Computed values

Formula; Space group; System; Method; Remark; Highest zone-center phonon [cm⁻¹]; experiment
trigonal WSTe; P3m1; -; r2SCAN+rVV10; without LO-TO splitting; 367; -
15R-silicon carbide; R3m; +1.6% (112̄0) biaxial strain, out-of-plane dimension fixed; Tersoff (force field); without LO-TO splitting; 969; unstrained SiC (15R, R3m): highest zone-centre phonon 965 cm⁻¹ (Raman)
trigonal SnLiRbCl₆; P312; at 1 gigapascals; r2SCAN meta-GGA; without LO-TO splitting; 329; -
NaBiS2; R-3m; -; r2SCAN+D4; without LO-TO splitting; 342; -
monoclinic Ag₂PdNiO₄; P2/m; +2% (001) biaxial strain, out-of-plane dimension fixed; PET-MAD-S 1.6 (machine-learned potential); without LO-TO splitting; 654; -
orthorhombic AuRb₄I₃; Cmmm; at 2 gigapascals; r2SCAN+D4; without LO-TO splitting; 116; -
orthorhombic ordered BaSe₀.₂₅Te₀.₇₅; Pmmm; at 3 gigapascals; GGA-PBEsol; without LO-TO splitting; 132; -
NiSnO2; P63/mmc; -; r2SCAN meta-GGA; "not the ground state; without LO-TO splitting"; 494; -
monoclinic GaAuSe₂O₈; C2/m; -; GGA-PBEsol; without LO-TO splitting; 887; -
monoclinic IrRu₂V₃; C2/m; at the lattice parameters of V₃Co₂Ir; PET-OMat-S (machine-learned potential); without LO-TO splitting; 314; -
orthorhombic GaNi; Cmcm; -; r2SCAN meta-GGA; without LO-TO splitting; 273; -
LaRh2AsP; I4mm; -; SevenNet-0 (machine-learned potential); "doubtful: it relaxed to a cell whose proportions differ from the given one's by over 8%; without LO-TO splitting"; 288; -
Au2In3Sb; P-4m2; -; GGA-PBEsol; without LO-TO splitting; 142; -
hexagonal lead(II) oxide; P6₃mc; -; vdW-DF; without LO-TO splitting; 434; -
tetragonal ordered Cd₀.₂₅Hg₀.₇₅Te; P4̄m2; -; PET-MAD-S 1.6 (machine-learned potential); without LO-TO splitting; 142; -
P-AlTi₃C; -; (001)-plane biaxial strain: -1.2%; r2SCAN meta-GGA; without LO-TO splitting; 730; -
tetragonal InTi; P4/mmm; -; GGA-PBEsol; without LO-TO splitting; 239; -
tetragonal SnCdAu₂Se₄; I4̄2m; -; GGA-PBEsol; without LO-TO splitting; 206; -
tetragonal B₂NP; P4̄m2; at 2 gigapascals; PET-OMAD-S (machine-learned potential); without LO-TO splitting; 913; -
tetragonal InAuCo₂; P4/mmm; -; MACE-MPA-0 (machine-learned potential); without LO-TO splitting; 200; -
Hf2V3Pt; R-3m; +1.5% uniaxial strain along [0001], other dimensions held; HSE06 hybrid DFT; without LO-TO splitting; 305; -
rhombohedral SnCdK₂Br₆; R3; -; GGA-PBEsol; without LO-TO splitting; 157; -
CrCdGaF6; P312; -; LDA+U; "doubtful: it relaxed to a cell whose proportions differ from the given one's by over 8%; without LO-TO splitting"; 505; -
Li3BrICl; Cc; +0.75% biaxial strain in the (100) plane; GGA-PBEsol; without LO-TO splitting; 366; -
orthorhombic ordered In₀.₂Ga₀.₄Al₀.₄P; Imm2; -; GFN1-xTB (tight binding); without LO-TO splitting; 395; -
InGa5BN7; R3m; -; PET-OMAD-S (machine-learned potential); without LO-TO splitting; 1101; -
trigonal Ru₂SrO₆; P3̄1m; [11̄00]–[0001] shear strain: +0.75%; vdW-DF3-opt2; without LO-TO splitting; 648; unstrained Ru2SrO6 (layered hexagonal, Ru honeycomb, P-31m): highest zone-centre phonon 632.5 cm⁻¹ (powder, 300 K, polarized Raman)
monoclinic Al₃Ga₂O₈; C2/m; -; SevenNet-0 (machine-learned potential); without LO-TO splitting; 713; -
orthorhombic InSbS₃; Cmc2₁; +2.4% uniaxial deformation along [010]; rVV10; without LO-TO splitting; 294; -
trigonal TiNb₂SiC₄; P3m1; -; r2SCAN meta-GGA; without LO-TO splitting; 733; -
monoclinic ScLaLi₂Te₄; P2/m; -; GGA-PBEsol; without LO-TO splitting; 253; -
orthorhombic Al₂GaAs₂Sb; Imm2; -; GGA-PBEsol; without LO-TO splitting; 347; -